Calculations on GaO (space group Immm) (+4.5% biaxial strain in the (001) plane) with HSE06 yield a calculated band gap of 2.4 eV.

Calculations on the W-Ru-Rh-Pt compound WRuRhPt (space group Pmmm) with PBEsol yield a bulk modulus of 331 GPa.

Calculations on As3Ba3In2P (space group C2) (under an applied pressure of 3 GPa) with HSE06 yield a calculated band gap of 1.6 eV.

Calculations on Ti3Ru (space group Fm-3m) with r2SCAN-L (remark: doubtful: the cells may be in different spin or electronic states, so their differences needn't come from the stated change) yield a volume of 16 Å³/atom.

Calculations on InTaO4 (space group Cmmm) (+3% shear strain between [010] and [100]) with HISS yield a calculated smallest direct gap of 4.990 eV.

With vdW-DF-cx, we obtain for RbAlSiO4 (space group I-4) a hole mass (harmonic mean over directions) of 1.988 m_e.

With r²SCAN, we obtain for the Ag-Sc-Zr compound AgSc4Zr (space group P4/mmm) a volume of 23 Å³/atom.

With PBEsol, we obtain for NiAs-type niobium monosulfide (uniaxially strained by +2% along [1-100]) a volume of 15 Å³/atom. In the lab, unstrained NbS (P63/mmc) shows a volume of 15.42 Å³/atom (diffraction).

With PET-MAD-S 1.6 (machine-learned potential), we obtain for the La-Pt-Ag compound LaPt4Ag (space group P-6m2) a bulk modulus of 159 GPa.

With PET-OMAD-S (machine-learned potential), we obtain for barium strontium sulfide (Ba2SrS3) (space group Immm) a bulk modulus of 47 GPa.

With HISS+SOC, we obtain for lanthanum platinum nickel silicide (LaPtNiSi) (space group R3m) a calculated band gap of 0.0 eV.

With r²SCAN, we obtain for PRhTe (space group P213) a bulk modulus of 142 GPa.